First-principles data

compound, symmetry, method, remark, result, observed
chalcopyrite MgSiP2, I-42d, r²SCAN-L, -, atomic volume 20.6 Å³/atom, volume 20.65 Å³/atom (diffraction)
alpha-NiS, -, HSE06+D3, D3 may have made this false, E_f -0.85 eV/atom, "formation enthalpy -92.8 kJ/mol (NiAs type, 298 K)"